Compound  Space group  Case  Functional  Remark  Calculated band gap [eV]  lab value
WMoS4  -  two-dimensional crystal, +2% biaxial strain in its plane  DFT (PBE)  -  1.28  -
ScGe2InTe5  P3m1, No. 156  at 2 GPa  rev-vdW-DF2  -  0.00  -
W3MoS4Te4  Pm, No. 6  +3% uniaxial strain along [010], other dimensions held  r²SCAN+rVV10  -  0.00  -
InAl2P2As  P3m1, No. 156  -  PBEsol0  -  2.01  -
indium(I) chloride  Cmcm, No. 63  -  hybrid DFT (HSE06)  -  1.24  -
NiCo3Si8  R-3m, No. 166  at 4 GPa  DFT (PBEsol)  -  0.00  -
W2MoO9  Cmmm  -4.5% biaxial strain in the (010) plane  DFT (PBE)  -  0.32  -
Sn5SSe4  R-3m  -1% biaxial strain in the (0001) plane  DFT-LDA  -  0.00  -
PbSnAs2  R3m, No. 160  -  HSE06@PBE  doubtful: the step to a band edge, which was taken from another method's bands, may not hold here  0.62  -
TiNbN2  R-3m  -  PW91  -  0.00  -
In2Ga4ScAlS12  P1  -  HSEsol  -  2.10  -
aluminum phosphide  P6_3mc, No. 186  on the lattice of AlAs  HSE06@PBE  -  2.73  unstrained AlP (zincblende, F-43m): band gap 2.43 eV (300 K, indirect)
TiSiC2  R3m, No. 160  +1.5% biaxial strain in the (0001) plane  B3LYP  -  2.56  -
2H-tungsten diselenide  -  -1.5% uniaxial strain along [0001]  MS2  -  0.87  unstrained WSe2 (2H, P63/mmc): band gap 1.2 eV
ZrHfSe4  P-4m2  at 0.5 GPa  DFT (r2SCAN)  -  0.64  -
cubic perovskite silver tantalate  -  +3% biaxial strain in the (001) plane  DFT (PBEsol)  -  1.47  -
GaAl2Sb3  P3m1  -  PBE0@PBE  -  1.55  -
LaAsIn2O6  P-3m1  -  DFT (PBE)  -  1.21  -
cubic perovskite CsCaCl3  Pm-3m  -  HSEsol  -  6.50  -
Hf2GeSiO8  Cmm2  -  HSE06@PBE  -  4.39  -
antifluorite lithium sulfide  Fm-3m, No. 225  -  GW (G0W0 from PBE)  -  5.10  -
Ta2GaC MAX phase  P63/mmc  -1% uniaxial strain along [0001]  DFT (PBE)  -  0.00  -
phenacite-type germanium nitride  -  -  HSEsol  -  3.64  -
Fe4Co3Mn  P4/mmm, No. 123  -  DFT (PBEsol)  -  0.00  -
VCuI2F  P2/m, No. 10  on the lattice of VCuBr2F  DFT (PBEsol)  -  0.00  -
hafnium titanate  I-4m2, No. 119  +1.6% biaxial strain in the (001) plane  GW (G0W0 from PBE)  -  3.88  HfTiO4 (orthorhombic, Pbcn): optical gap 3.42 eV (film, annealed, indirect allowed transition, XPS Hf:Ti 0.38:0.62, optical absorption)
Hf3Ti3PtAl2  Amm2, No. 38  -  DFT-LDA  -  0.00  -
fcc cobalt  -  -1.5% uniaxial strain along [110]  optB88-vdW  -  0.00  unstrained Co (A1, Fm-3m): band gap 0 eV (metallic, no gap)
magnesium chromite  I4_1/amd, No. 141  +3% biaxial strain in the (001) plane, other dimensions held  DFT (r2SCAN)  -  2.37  MgCr2O4 (Fd-3m): band gap 3.47 eV (nanostructure, UV-vis absorbance)
pyrochlore indium germanate  -  +2.4% biaxial strain in the (001) plane  HSE06@PBE  -  2.57  unstrained In2Ge2O7 (C2/m): band gap 4.43 eV
Hg4SSeTe2  P3m1, No. 156  -  DFT-LDA  -  0.00  -
GaAl2N3  Pm, No. 6  +0.5% uniaxial strain along [010]  GLLB-SC  -  4.79  GaAl2N3 (alloy, P63mc): band gap 4.87 eV (film, optical transmittance and reflectance)